Formula, Symmetry, System, observed, Theory, Remark, Result
1T-hafnium(IV) sulfide, "P3̄m1, #164", "two-dimensional crystal, 2-layer stack", -, HSE06@PBE, -, electron affinity 4.81 eV
(101̄0) wurtzite gallium monophosphide surface, "P6₃mc, #186", 10.0 Å thick, "GaP (zinc-blende, F-43m): surface energy = 1.9 J/m² ((110) face)", r2SCAN+D3(BJ), doubtful: it includes the strain energy of another functional's geometry, surface formation energy 0.94 J/m²
Hf2CSn MAX phase, P63/mmc, "Zr substituting for Hf, 6.25% Zr", -, r²SCAN, doubtful, average DOS within approximately ±0.4 eV of the Fermi level 0.302 states/eV per atom
(100) Re₃Ir surface, "I4/mmm, #139", 3.9 Å thick, -, PBEsol, -, electron work function 4.85 eV
(010) CaTi₂O₅ surface, "Pmmn, #59", 5.9 Å thick, -, PBE, -, valence band maximum below the vacuum level 6.69 eV
Cr3S4-type tricobalt tetraselenide, -, -, volume = 16.40 Å³/atom (diffraction), PBEsol, -, volume 15.3 Å^3/atom
ordered AlIn₀.₅Ga₀.₅O₃, "R3, #146", -, -, SevenNet-l3i5 (machine-learned potential), -, Hill-averaged shear modulus G_H 98.51 GPa; Young's modulus (Voigt–Reuss–Hill average) 252.5 GPa; elastic stiffness coefficient c11 367.4 GPa; elastic stiffness coefficient c12 155.3 GPa; elastic stiffness coefficient c13 100.6 GPa; elastic stiffness coefficient c33 306.4 GPa
LaYP₂O₈, "I4̄m2, #119", "neutral point defect V_{P} (site 2 of 2), 36-atom host supercell, chemical potentials taken from the elemental phases", -, r²SCAN, -, defect formation enthalpy ΔH_f 16.81 eV
(010) ordered Ta₀.₅Nb₀.₅C surface, "R3̄m, #166", 7.9 Å thick, -, PBE, -, electron work function 3.97 eV
In3GaS4, P3m1, "Pb substituting for In (site 3 of 3), 1 in 12", -, LDA, doubtful: it includes the strain energy of another functional's geometry, substitution energy E_sub 1.55 eV
(010) ordered In₀.₅Ga₀.₅As surface, "Cm, #8", 6.2 Å thick, -, PBEsol, -, electron affinity 4.70 eV
Ga₄Sc₃AlO₁₂, "P1, #1", -, -, r2SCAN+rVV10, -, electron effective mass m* 0.38 m₀
A-lanthanum sesquioxide, -, "point defect F_{O} (6-fold site), (0001)-oriented, in-plane biaxial strain of +1%, 1 of 18 sites doped", -, PBE, doubtful, substitution energy E_sub 0.60 eV
C (carbon), "R3̄m, #166", "two-dimensional crystal, 3-layer stack", -, rVV10, doubtful: the cell's symmetry or starting geometry may have kept it from a lower structure, cleavage energy 0.44 J/m²
Fe3Si, Pm-3m, "(111) surface, 8.3 Å film", -, PBE, -, total magnetic moment per atom 1.65 μB per atom
(100) ordered Ga₀.₂Al₀.₈P surface, "I4̄m2, #119", 5.8 Å thick, -, PBE, -, avg. NN distance r_NN 2.355 Å; separation of the film's two opposite outermost atomic planes 4.313 Å; minimum atomic pair distance r_min 2.332 Å
(112̄0) K₄HgP₂ surface, "R3̄m, #166", 5.6 Å thick, -, PBE, doubtful: it includes the strain energy of another functional's geometry, surface formation energy 0.25 J/m²
TiWC₂, "R3̄m, #166", -, -, PBEsol, -, cell parameter a 3.042 Å; unit-cell parameter c 15.02 Å; calculated density 10.59 g/cc; avg. NN distance r_NN 2.153 Å; average nearest-neighbor distance around W (CN = 6) 2.164 Å
GaAl₂N₃, "P3m1, #156", "point defect C_{N} (site 2 of 6), doped with 16.7% carbon", -, PBE0, doubtful, net μ_spin per cell 0.120 μ_B; max. atomic spin moment m_s 0.079 μ_B
Cd3CoS4, Amm2, -, -, PBE, -, calculated electronic band gap 0.33 eV
ordered Zr₀.₅Ti₁.₅S₃O, "Amm2, #38", -, -, PBE, -, volume 18.1 Å^3/atom
Hf₂TiCN₂, "P3m1, #156", "point defect Si_{C}, 1 out of 4", -, PET-OMat-S (machine-learned potential), -, substitution energy E_sub 3.41 eV
NbVO₅, "Cm, #8", "point defect Hf_{Nb}, 1 out of 4", -, r²SCAN, -, net μ_spin per cell 1 μ_B; max. atomic spin moment m_s 0.743 μ_B
pyrochlore Bi2Sn2O7, Fd-3m, -, -, PBE, -, formation energy from the elements -1.41 eV atom⁻¹